When CdS in P63mc (+1% biaxial strain in the (10-10) plane) is calculated with HSE06 hybrid DFT, the theoretical band gap is 2.03 eV. Experiment gives unstrained CdS (zincblende, F-43m) a band gap of 2.31 eV (direct). When Pb4Sn2Bi2O13 in Imm2 is calculated with HSE06@PBE, the theoretical band gap is 1.98 eV. When BaCd2PAs in P4mm (lattice fixed to that of BaCa2PAs) is calculated with WC, the theoretical band gap is 0.00 eV. When AgScO2 in I41/amd is calculated with r2SCAN0, the theoretical band gap is 2.59 eV. As measured, AgScO2 (R-3m) has an optical gap of 3.8 eV (powder, diffuse reflectance). We ran rVV10 on SnF2Br2 in Cmmm and found that its theoretical band gap is 0.85 eV. When MnAl2O4 in Fd-3m (on the lattice of MnV2O4) is calculated with DFT-LDA, the theoretical band gap is 1.51 eV. We ran DFT (PBEsol) on an ultrathin sheet of HfS2 (remark: doubtful) and found that its theoretical band gap is 1.11 eV. We ran GW (G₀W₀@PBE) on Hg2ZnTe3 in C2 (+2% (001) biaxial strain, out-of-plane dimension fixed) and found that its theoretical band gap is 1.28 eV. When an ultrathin sheet of AlSb (uniaxial strain εyy = +0.75%, y in-plane and ⊥ shortest lattice vector) is calculated with DFT (PBEsol), the theoretical band gap is 0.00 eV. We ran r2SCAN meta-GGA on SnHfSi2O8 in Cmmm and found that its theoretical band gap is 3.63 eV. We ran optB88-vdW on K2ClBr in C2/m (+4.5% [100]/[010] shear strain) and found that its theoretical band gap is 4.61 eV. We ran HSE06 hybrid DFT on LiCrPBr in P3m1 and found that its theoretical band gap is 1.37 eV. When In3Sb2As in I-4m2 is calculated with r2SCAN+D4, the theoretical band gap is 0.00 eV. When MgO in F-43m is calculated with GW (G₀W₀@PBE), the theoretical band gap is 5.56 eV. In the lab, MgO (Fm-3m) shows a band gap of 7.8 eV. We ran DFT-LDA on BaCaVO4 in I4mm (on the lattice of SrCaVO4) and found that its theoretical band gap is 0.00 eV. When KLiTaNbO6 in R3 is calculated with r2SCAN meta-GGA, the theoretical band gap is 3.06 eV. When SnGeO4 in P21/c is calculated with HSE06@PBE, the theoretical band gap is 2.44 eV. When tausonite (SrTiO3) ((001) biaxial strain, ε = +1%) is calculated with HSE06 hybrid DFT, the theoretical band gap is 3.28 eV. Experimentally, unstrained SrTiO3 (Pm-3m) has a band gap of 3.22 eV (ellipsometry). We ran r2SCAN meta-GGA on CuZn in R-3m ((0001) biaxial strain, ε = +0.75%) and found that its theoretical band gap is 0.00 eV. Measurements on unstrained CuZn (Pm-3m) find a band gap of 0 eV (metallic, no gap). We ran DFT-LDA on WMoAl10 in P312 (+0.5% uniaxial deformation along [1-100]) and found that its theoretical band gap is 0.00 eV. When cubic diamond (C) ((111) biaxial strain, ε = -1%) is calculated with DFT (PBEsol), the theoretical band gap is 4.04 eV. As measured, unstrained C (diamond, Fd-3m) has a band gap of 5.45 eV. When Sc2InC MAX phase is calculated with DFT (PBE), the theoretical band gap is 0.00 eV. We ran HSE06@PBE on InGa3S4 in P3m1 and found that its theoretical band gap is 2.02 eV. We ran DFT (PBE) on trirutile ZnTa2O6 (-2.4% strain along the [110] axis, no transverse cell relaxation) and found that its theoretical band gap is 2.81 eV. Experiment gives unstrained ZnTa2O6 (Pbcn) a band gap of 4.36 eV. We ran HSE06@PBE on SnSi5 in P3m1 and found that its theoretical band gap is 0.63 eV. When Ru3Rh in Pm-3m is calculated with DFT (PBE), the theoretical band gap is 0.00 eV. We ran r2SCAN meta-GGA on Sn3STe2 in P-3m1 (P-3m1 site ordering, fraction of unlike pairs = 17%) and found that its theoretical band gap is 0.00 eV. We ran LAK on perovskite-type Sc3InB (P = 6 GPa) and found that its theoretical band gap is 0.00 eV. We ran DFT (PBE) on BiSb in P21/m (-3% strain along the [001] axis, no transverse cell relaxation) and found that its theoretical band gap is 0.00 eV. We ran PBE0@PBE on GaAsP2Se6 in P21 (+1% biaxial strain in the (100) plane) and found that its theoretical band gap is 1.68 eV. We ran DFT (PBE) on Li8CoSe6 in P63cm (remark: not the ground state; doubtful) and found that its theoretical band gap is 0.00 eV. When zinc-blende CdTe in F-43m (-2.4% uniaxial strain along [110]) is calculated with PBE0, the theoretical band gap is 1.88 eV. Experiment gives unstrained CdTe (sphalerite, F-43m) a band gap of 1.5 eV (at Γ).